First-principles data

Crystal, Symmetry, System, Theory, Remark, Calculated E_gap [eV], lab value
CsBaSi2NH6F22, #1, -, hybrid DFT (HSE06), -, 6.94, -
Be7B2C3, #160, -, hybrid DFT (HSE06), -, 1.27, -
Sc3Ni5Cu7Cd3, #156, -, DFT (r2SCAN), -, 0.00, -
Mn2GaGe, I4/mmm, -, DFT (r2SCAN), -, 0.00, -
TiPd3Si3, #63, -, DFT (r2SCAN), -, 0.00, -
Re4Sb2Se11, #1, -, hybrid DFT (HSE06), -, 1.23, -
beta-InSe, #194, -, hybrid DFT (HSE06), -, 1.20, "band gap = 1.34 eV (12 K, photoluminescence)"
ScMgCCl, #186, -, hybrid DFT (HSE06), -, 3.10, -
Cs3SiH3I2, #156, -, hybrid DFT (HSE06), -, 3.77, -
Cu4MoO5, #82, -, DFT (r2SCAN), -, 0.37, -
Fr2CsScF6, #225, -, hybrid DFT (HSE06), -, 7.98, -
Au2TaF3, #11, -, DFT (r2SCAN), -, 0.00, -
Lu2MgTaO5N, #7, -, r2SCANh, -, 4.93, -
Li2Be4SiP2, I4/mmm, -, DFT (r2SCAN), -, 0.54, -
TlAgF4, C2/c, -, GW (G0W0@HSE06), -, 2.78, -
LiNb4O5, #59, spin-restricted, DFT (r2SCAN), -, 0.00, -
ScCoNi3As4, R3m, -, r2SCAN+rVV10, -, 0.00, -
Co4GeSi, #156, -, DFT (r2SCAN), -, 0.00, -
BeCN2, #7, -, hybrid DFT (HSE06), -, 3.08, -
rock-salt ScN, Fm-3m, -, hybrid DFT (HSE06), -, 0.92, "band gap = 1.2 eV (rock salt, ARPES)"
LuMn4Si3, #63, -, DFT (r2SCAN), -, 0.00, -
La2SiO4, #2, -, DFT (r2SCAN), -, 1.33, -
Mg6CrO7, #12, -, hybrid DFT (HSE06), -, 4.14, -
Cu3Al20Sb21, #1, -, hybrid DFT (HSE06), -, 1.20, -
Lu3Ni3Bi4, #220, -, DFT (r2SCAN), -, 0.00, -
YInW2N6, #11, -, r2SCAN+rVV10, -, 1.35, -
Er2Mn3Co4B6, R-3m, -, DFT (r2SCAN), 4f levels left out, 0.00, -
Ti6MnGe, Pmna, -, DFT (r2SCAN), -, 0.00, -
Pt2TiGe, #62, -, DFT (r2SCAN), -, 0.00, -
As2Te2Se, R-3m, -, hybrid DFT (HSE06), -, 0.82, As2Te2Se (amorphous): optical gap = 0.89 eV (optical absorption edge)
ZrNb2O5, #119, -, DFT (r2SCAN), -, 0.00, -
Bi3GaSe6, #6, -, r2SCAN+rVV10, -, 0.98, -